Calculated properties

cubic AlCoLiV (F-43m, #216), +1.2% (001) biaxial strain
functional: B1WC
atomic volume: 11.5 Å³ per atom

rhombohedral NbS2 (R-3m, #166), under 1 GPa pressure
functional: rVV10
remark: without LO-TO splitting
maximum zone-center phonon frequency (no LO-TO splitting): 380 cm^-1
expt.: NbS2 (3-layer polytype, R3m) at ambient pressure: highest zone-centre phonon = 450 cm⁻¹ (Raman spectroscopy)

HP3-S2Si
functional: PET-OMat-S+D3(BJ) (machine-learned potential)
atomic volume: 21.3 Å³ per atom
expt.: volume = 21.34 Å³/atom (diffraction)

hexagonal Cu2LaNi3 (P6/mmm, #191), +2.4% (0001) biaxial strain
functional: HISS
density of states within about 0.2 eV of the Fermi energy: 0.288 states/eV per atom
total energy per atom referenced to zero strain: 12.12 meV/atom
average in-plane normal stress (+ tensile, − compressive): 5.209 GPa

rock-salt LaO (Fm-3m, #225), +3% biaxial strain parallel to (001), zero out-of-plane strain
functional: GGA-PBEsol
electron-phonon resistivity at 300 K: 19.9 μΩ·cm
expt.: unstrained LaO (NaCl type, Fm-3m): resistivity = 270 μΩ cm (300 K)

orthorhombic Ba2CoFeMn2P4 (C222, #21), under 9 GPa pressure
functional: PET-OMAD-S (machine-learned potential)
wavenumber of the lowest-lying optical phonon at the Brillouin zone centre (negative if imaginary): 118.9 cm^-1

FeSi-type MnSi
functional: HSE
remark: doubtful
atomic volume: 12.6 Å³ per atom
expt.: volume = 11.84 Å³/atom (diffraction)

tetragonal GaNbO6Sr2 (I4/m, #87)
functional: LDA
remark: doubtful
hole effective mass m_h* harmonically averaged over directions: 1.639 m_0

tetragonal AlMoNi2 (P4/mmm, #123)
functional: GGA-PBEsol
θ_D from the mean sound velocity: 503.5 K

tetragonal Rh2RuTi (P4/mmm, #123)
functional: GGA-PBEsol
θ_D from the mean sound velocity: 489.1 K

CaZrSiGeO7 (P1)
functional: r²SCAN
highest zone-center phonon frequency of the computed cell: 942.9 cm^-1

monoclinic O16Sc7Sr4Y (Pm, #6)
functional: HSE
theoretical minimum vertical band gap: 5.167 eV

tetragonal Ag3LiPd2Y6 (I4mm, #107)
functional: r²SCAN
E_form: -0.47 eV atom⁻¹

hexagonal Cu5Ta (P-62m, #189)
functional: r²SCAN
density ρ: 10.96 g/cc
mean nearest-neighbour (NN) spacing: 2.574 Å
a-axis lattice constant: 4.484 Å
lattice constant c: 4.341 Å
avg. NN distance at the Cu site (12 neighbors): 2.610 Å

InGaAlN3 (P3m1), +2% uniaxial strain along [0001]
functional: r2SCANh
theoretical E_gap: 1.69 eV

tetragonal Nb3Ta2Ti (P4/mmm, #123), +3% strain applied along the [110] axis
functional: HISS
remark: doubtful: it relaxed to a cell whose proportions differ from the given one's by over 8%
theoretical E_gap: 0.00 eV

O1-NiO2 (P-3m1), +0.8% uniaxial strain along [1-100]
functional: rVV10
remark: doubtful: it relaxed to a cell whose proportions differ from the given one's by over 8%; without LO-TO splitting
maximum zone-center phonon frequency (no LO-TO splitting): 610 cm^-1

triclinic ordered SrMo0.5W0.5O3 (P-1, #2)
functional: BEEF-vdW
density of states within about 0.4 eV of the Fermi energy: 0.402 states/eV per atom

rhombohedral ordered Si0.25Ge0.75 (R3m, #160)
functional: PET-MAD-S 1.6 (machine-learned potential)
remark: without LO-TO splitting
maximum zone-center phonon frequency (no LO-TO splitting): 399 cm^-1

Sr2TeBr2 (R-3m), +1.5% uniaxial strain along [0001]
functional: HSE06+D3
atomic volume: 38.1 Å³ per atom

hexagonal AuBaSn (P6_3/mmc, #194), -0.75% (11-20) biaxial strain
functional: PET-MAD-S 1.6 (machine-learned potential)
remark: without LO-TO splitting
maximum zone-center phonon frequency (no LO-TO splitting): 145 cm^-1

Ag2O3 (Fdd2)
functional: HSE
atomic volume: 12.7 Å³ per atom
expt.: volume = 12.36 Å³/atom (diffraction)

tetragonal B2IrTi2 (P4/mbm, #127)
functional: SevenNet-0 (machine-learned potential)
remark: doubtful: it relaxed to a cell whose proportions differ from the given one's by over 8%
G_Hill: 88.55 GPa
polycrystalline Young's modulus (Hill): 238.5 GPa
second-order elastic constant C11: 381.6 GPa
second-order elastic constant C12: 233.3 GPa
second-order elastic constant C13: 222.8 GPa
second-order elastic constant C33: 269.7 GPa

rhombohedral AuBr6Cs (R-3, #148)
functional: GGA-PBEsol
wavenumber of the lowest-lying optical phonon at the Brillouin zone centre (negative if imaginary): 35.26 cm^-1